Calculated properties

crystal	symmetry	system	theory	V/N [A^3/atom]	measured
MoRuCo	P2₁/m	-	DFT (PBEsol)	13	-
TaCu₃	Fm3̄m	-	DFT (r2SCAN)	13	-
AgAlGeS₄	I4̄	-1% uniaxial strain along [001]	DFT (PBEsol)	22	-
Ti₂NbNi₃Cu₃Al₃	Imm2	at 20 GPa	PET-MAD-S 1.6 (machine-learned potential)	12	-
KMnBiCl₆	P312	no spin	DFT (r2SCAN)	29	-
Bi₈Te₃	R3̄m	at 8 GPa	GFN1-xTB (tight binding)	30	-
Mg₄Sn₃GeN₈	P1	-	DFT (r2SCAN)	13	-
TaV₂Ni₆Hg₃	Cmmm	-	DFT (PBEsol)	14	-
Ni₃Ag	Pmm2	-	DFT (PBEsol)	12	-
delafossite CuAlO₂	R3̄m	+2% uniaxial strain along [1-100]	hybrid DFT (HSE06)	10	unstrained CuAlO2 (R-3m): volume 10.04 Å³/atom (diffraction)
HfZr7	Immm	+1.2% biaxial strain in the (100) plane	PET-OMAD-S (machine-learned potential)	22	-
SrLiSeF	P4/nmm	-	hybrid DFT (HSE06)	19	-
K₂SrCdSb₂	P4̄m2	-	DFT (PBEsol)	36	-
CuVF6	R-3	-	B3PW91	14	-
MgZr₃P	Pm3̄m	-	MS1	24	-
C₁₆H₂₄B₂P₂	P1̄	-	r2SCAN+D3(BJ)	9	volume 9.55 Å³/atom (99 K, diffraction)